Computed values

crystal, space group, case, method, remark, result, experiment
FeB-type ZrSi, -, -, r2SCAN meta-GGA, -, a-axis length 7.004 Å; cell length b 3.796 Å; unit cell dimension c 5.313 Å; density 5.609 g/cm^3; mean nearest-neighbour (NN) spacing 2.601 Å; average distance d_avg from Zr to the 7 nearest atoms 2.789 Å, "a = 6.968, b = 3.778, c = 5.291 Å (diffraction, on the paper's own axes), density 5.6 g/cm³"
Sn7Si, P-4m2, -, r2SCAN meta-GGA, -, a-axis length 4.537 Å; unit cell dimension c 12.89 Å; density 5.375 g/cm^3; mean nearest-neighbour (NN) spacing 2.765 Å; average distance d_avg from Si to the 4 nearest atoms 2.677 Å, -
Ge2SSe, Pmn21, -, r2SCAN+rVV10, -, a-axis length 3.706 Å; cell length b 10.73 Å; unit cell dimension c 4.485 Å, -
GeCu2O4, Fddd, "Te_{Ge}, 1 in every 4 substituted", DFT (PBEsol), not the ground state, a-axis length 7.995 Å; cell length b 7.807 Å; unit cell dimension c 10.18 Å; ⟨d⟩ from the doped site to its 4 NNs 2.032 Å; atomic volume change ΔΩ/Ω0 3.428 %, -
Ru3Co, P-6m2, -, r2SCAN meta-GGA, -, a-axis length 2.677 Å; unit cell dimension c 8.339 Å, -
MgCr3VS8, R3m, -, r2SCAN meta-GGA, -, a-axis length 7.088 Å; unit cell dimension c 16.81 Å, -
Rb2LiAlF6, P-3m1, "In_{Al}, 1 in every 6 substituted", r2SCAN meta-GGA, -, a-axis length 5.885 Å; unit cell dimension c 4.962 Å; ⟨d⟩ from the doped site to its 6 NNs 2.067 Å; atomic volume change ΔΩ/Ω0 2.101 %, -
Ag2AlBO4, I-4, "Cd_{Al}, 1 in every 4 substituted", r2SCAN meta-GGA, -, a-axis length 4.828 Å; unit cell dimension c 7.685 Å; ⟨d⟩ from the doped site to its 4 NNs 2.148 Å; atomic volume change ΔΩ/Ω0 3.102 %, -